Computed values

Task: estimate the PBE result for ordered Cd0.75Zn0.25Te0.5Se0.5 in Cmm2 ((010) biaxial strain, ε = +1%).
Answer: cell volume per atom 31.6 Å³ per atom

Q: What does MACE-MPA-0 (machine-learned potential) give for ordered Ge0.875Sn0.125 in Cm?
A: The cell volume per atom is 24.9 Å³ per atom.

Q: What does MACE-MPA-0 (machine-learned potential) give for YCoCu in Imma?
A: The cell volume per atom is 15.9 Å³ per atom.

Task: estimate the PBE result for NiSi in F-43m.
Answer: cell volume per atom 17.1 Å³ per atom
As measured, NiSi (Pnma) has a volume of 12.09 Å³/atom (diffraction).